Formula & Space group & Case & Functional & Result & lab value \\
\hline
Zr$_2$V$_2$C$_3$N & R$\bar{3}$m, no. 166 & - & PBEsol & elastic stiffness constant C$_{33}$ 430.4 GPa; elastic stiffness constant C$_{44}$ 197.8 GPa; ν (Hill average) 0.255; longitudinal wave velocity of the polycrystalline aggregate 8.621 km/s; transverse elastic wave velocity in the polycrystal 4.947 km/s; Θ$_D$ (elastic) 747.5 K & - \\
ScIrAl & P$\bar{6}$2m, no. 189 & - & r2SCAN & elastic stiffness constant C$_{33}$ 156.2 GPa; elastic stiffness constant C$_{44}$ 53.92 GPa; ν (Hill average) 0.402; longitudinal wave velocity of the polycrystalline aggregate 4.689 km/s; transverse elastic wave velocity in the polycrystal 1.899 km/s; Θ$_D$ (elastic) 248.7 K & - \\
SrMgSSe & R3m & - & PBEsol & elastic stiffness constant C$_{33}$ 102.6 GPa; elastic stiffness constant C$_{44}$ 37.39 GPa; ν (Hill average) 0.267; longitudinal wave velocity of the polycrystalline aggregate 5.039 km/s; transverse elastic wave velocity in the polycrystal 2.840 km/s; Θ$_D$ (elastic) 329.6 K & - \\
Na$_2$ThAs$_2$ & P$\bar{3}$m1, no. 164 & constrained to the Na$_2$ThP$_2$ lattice & r2SCAN & elastic stiffness constant C$_{33}$ 90.86 GPa; elastic stiffness constant C$_{44}$ 30.70 GPa; ν (Hill average) 0.288; longitudinal wave velocity of the polycrystalline aggregate 4.339 km/s; transverse elastic wave velocity in the polycrystal 2.366 km/s; Θ$_D$ (elastic) 270.2 K & - \\
Ba$_2$Ni$_2$Pd$_2$Sb$_3$ & I$\bar{4}$m2, no. 119 & constrained to the Ba$_2$Pt$_2$Pd$_2$Sb$_3$ lattice & r2SCAN & elastic stiffness constant C$_{33}$ 92.56 GPa; elastic stiffness constant C$_{44}$ 28.83 GPa; ν (Hill average) 0.290; longitudinal wave velocity of the polycrystalline aggregate 3.655 km/s; transverse elastic wave velocity in the polycrystal 1.986 km/s; Θ$_D$ (elastic) 223.8 K & - \\
SnO$_2$ & I$\bar{4}$2d, no. 122 & - & PBEsol & elastic stiffness constant C$_{33}$ 11.25 GPa; elastic stiffness constant C$_{44}$ 3.92 GPa; ν (Hill average) 0.317; longitudinal wave velocity of the polycrystalline aggregate 2.248 km/s; transverse elastic wave velocity in the polycrystal 1.164 km/s; Θ$_D$ (elastic) 138.5 K & SnO2 (P42/mnm): Poisson's ratio 0.29 (298 K), Debye temperature 555 K (single crystal, from elastic constants, from ultrasonic elastic constants); SnO2 (rutile, P42/mnm): longitudinal speed of sound 7.062 km/s (298 K, Hill average from single-crystal constants, ultrasonic pulse), transverse speed of sound 3.84 km/s \\
KB2AsO6 & R-3 & - & HSE06 & elastic stiffness constant C$_{33}$ 68.66 GPa; elastic stiffness constant C$_{44}$ 21.02 GPa; ν (Hill average) 0.235; longitudinal wave velocity of the polycrystalline aggregate 6.420 km/s; transverse elastic wave velocity in the polycrystal 3.778 km/s; Θ$_D$ (elastic) 550.6 K & - \\
Co$_2$CuAl$_4$ & R$\bar{3}$m, no. 166 & - & r2SCAN & elastic stiffness constant C$_{33}$ 270.9 GPa; elastic stiffness constant C$_{44}$ 83.28 GPa; ν (Hill average) 0.244; longitudinal wave velocity of the polycrystalline aggregate 7.177 km/s; transverse elastic wave velocity in the polycrystal 4.179 km/s; Θ$_D$ (elastic) 587.9 K & - \\
Li$_2$V$_2$SeTe$_3$ & P3m1, no. 156 & at a pressure of 4 GPa & PBEsol & elastic stiffness constant C$_{33}$ 112.8 GPa; elastic stiffness constant C$_{44}$ 48.35 GPa; ν (Hill average) 0.246; longitudinal wave velocity of the polycrystalline aggregate 4.619 km/s; transverse elastic wave velocity in the polycrystal 2.681 km/s; Θ$_D$ (elastic) 334.6 K & - \\
EuAuZn2Ge & I4mm & - & r2SCAN & elastic stiffness constant C$_{33}$ 128.9 GPa; elastic stiffness constant C$_{44}$ 38.04 GPa; largest on-site spin moment 6.823 μ_B; ν (Hill average) 0.302; longitudinal wave velocity of the polycrystalline aggregate 3.719 km/s; transverse elastic wave velocity in the polycrystal 1.982 km/s & - \\
Sc$_2$FeGa$_4$Sn$_2$ & I4/mmm, no. 139 & - & r2SCAN & elastic stiffness constant C$_{33}$ 164.8 GPa; elastic stiffness constant C$_{44}$ 18.35 GPa; ν (Hill average) 0.320 & - \\
Zr4MoGe3 & I4/mcm & - & r2SCAN & elastic stiffness constant C$_{33}$ 269.7 GPa; elastic stiffness constant C$_{44}$ 47.32 GPa; ν (Hill average) 0.287; longitudinal wave velocity of the polycrystalline aggregate 5.674 km/s; transverse elastic wave velocity in the polycrystal 3.099 km/s; Θ$_D$ (elastic) 389.2 K & - \\